Calculated properties

[r²SCAN+U] Mn3F8 (space group C2/m): ΔEf = -2.80 eV/atom
[r²SCAN] LiMn3Fe3P4 (space group P-6m2): maximum atomic magnetic moment μ_max = 2.81 μB, μ0M = 0.89 T, magnitude of the spin polarization at the Fermi level = 73 %, ferromagnetic stabilization energy relative to the lowest competing magnetic order = 9 meV per magnetic atom
[r²SCAN+U+rVV10] Li7V2O2Cl9 (space group Immm): volume = 16.5 Å³/atom
[HSE] Li2SrSiO4 (lithium strontium orthosilicate) (space group P3_121): computed minimum direct band gap = 6.68 eV
[r²SCAN+U] VO2 (vanadium(IV) oxide) (space group Im-3m): maximum atomic magnetic moment μ_max = 0.81 μB, μ0M = 0.14 T, magnitude of the spin polarization at the Fermi level = 100 %, ferromagnetic stabilization energy relative to the lowest competing magnetic order = 52 meV per magnetic atom
[r²SCAN+U] Fe2O3 (iron sesquioxide) (space group Pmma): volume = 11.1 Å³/atom; vs observed: Fe2O3 (R-3c): volume = 10.06 Å³/atom (diffraction)
[HSE] RbNaNi2F6 (space group R32): computed bandgap energy = 6.25 eV
[GGA-PBE] K2LiVSe4 (space group Fddd): ΔEf = -1.07 eV/atom
[r²SCAN+rVV10] cubic perovskite silver metaniobate: ΔEf = -2.09 eV/atom
[PBEsol, quasi-harmonic to first order] LiLuS2 (space group R-3m): average linear thermal expansion coefficient at 300 K (PBEsol) = 21.2 ppm/°C, PBEsol Grüneisen parameter γ at 300 K = 1.61, PBEsol linear CTE along a at 300 K = 16.2 ppm/°C, αb (300 K, PBEsol) = 16.2 ppm/°C, c-axis coefficient of thermal expansion αc at 300 K calculated with PBEsol = 31.1 ppm/°C
[r²SCAN] KBaTa2O6 (space group Fm-3m): modulus of rigidity = 120 GPa, elastic modulus = 300 GPa
[r²SCAN+U] NaMnCrO4 (space group Pnma): maximum atomic magnetic moment μ_max = 2.59 μB, μ0M = 0.00 T, ferromagnetic stabilization energy relative to the lowest competing magnetic order = -8 meV per magnetic atom
[HSE] cubic CsFeO2: ΔEf = -1.73 eV/atom
[r²SCAN] Ca3ZnS3Br2 (space group P3m1): computed minimum direct band gap = 1.56 eV
[r²SCAN+rVV10] Tl2PbGeTe4 (space group I-42m): volume = 33.1 Å³/atom
[GGA-PBE] Ca2Ir9B6 (space group R-3m): ρ = 13.03 g/cc, signed distance to the hull of all other phases (positive above) = 13 meV per atom, atomization energy per atom = 6.76 eV/atom, electronic DOS g(EF) = 0.35 per eV per atom